Computed values

| Formula | Symmetry | Case | Theory | Remark | Result | experimental value |
|---|---|---|---|---|---|---|
| hexagonal Sr₃CrN₃ | P6₃/m | nickel at the chromium position (NiCr), 1/4 substitution | PW91 | - | electronic density of states near the Fermi level (within about 0.4 eV) 0.298 states/eV per atom; spin polarization near the Fermi level -18.75 %; net μ_spin per cell 1.702 μB; highest spin moment of any atom 0.730 μB | - |
| monoclinic Sc₁₀InGaN₁₂ | C2/m | - | revTPSS | doubtful: it includes the strain energy of another functional's geometry | mixing enthalpy with respect to P2/m Sc₅InN₆ and P2/m Sc₅GaN₆ 3.153 meV atom⁻¹ | - |
| hcp Ag | P6₃/mmc | - | DFT (r2SCAN) | doubtful | electronic density of states near the Fermi level (within about 0.4 eV) 0.256 states/eV per atom | - |
| rhombohedral LuYPCl | R3m | (11-20) face, 7.8 Å thick | DFT (PBEsol) | - | WF 3.08 eV | - |
| tetragonal In₃GaTe₄ | I-42m | (100) face, 12.4 Å thick | DFT (r2SCAN) | - | ionization energy 5.18 eV | - |
| orthorhombic Mg₂LuB₆ | Cmmm | - | revPBE | - | theoretical band gap 0.00 eV | - |
| monoclinic Ta₃VO₁₀ | Pm | - | hybrid DFT (HSE06) | - | theoretical maximum gap around the Fermi energy 2.857 eV; theoretical energy gap between occupied and unoccupied states 2.857 eV | - |
| rhombohedral Zn₂SSe | R3m | (11-20) face, 3.9 Å thick | r2SCAN+rVV10 | doubtful: it includes the strain energy of another functional's geometry | surface energy σ 0.49 J m⁻² | - |
| Janus SnSSe | - | two-dimensional structure, 2-layer stack | HSEsol | - | theoretical band gap 1.46 eV | SnSSe (alloy, P-3m1): band gap 1.59 eV (nanostructure, diffuse reflectance) |
| trigonal EuGaAl₂As | P3m1 | silicon at the aluminum position (SiAl) (7-fold site), 1/12 substitution | DFT (PBEsol) | - | cell parameter a 4.229 Å; unit-cell edge length c 6.928 Å; mean distance between the dopant and its 7 nearest neighbours 2.792 Å; ΔV/V (per-atom volumes) -0.565 % | - |
| ScBiO3 | R3c | Pb substituting for Sc, 1 in 6 | DFT (PBEsol) | - | energy of substitution 7.54 eV | - |
| Rh3Pb2S2 | R-3m | N substituting for S, 1 in 8 | DFT (PBEsol) | - | electronic density of states near the Fermi level (within about 0.4 eV) 0.469 states/eV per atom | - |